DFT results

- BaPb2Sn3O9 (space group P4/mmm, #123), ε_biax = +3% in the (001) plane: MACE-MPA-0 (machine-learned potential) volume 14.8 Å³ per atom
- NaBr (space group Pm-3m): GGA-PBE volume 26.0 Å³ per atom [measured: NaBr (Fm-3m): volume 26.65 Å³/atom (305 K, diffraction)]
- SrPb (space group Cmcm): GGA-PBEsol volume 35.4 Å³ per atom [measured: volume 35.66 Å³/atom (diffraction)]
- ScCu2InO4 (space group P2/m, #10): GGA-PBE volume 13.7 Å³ per atom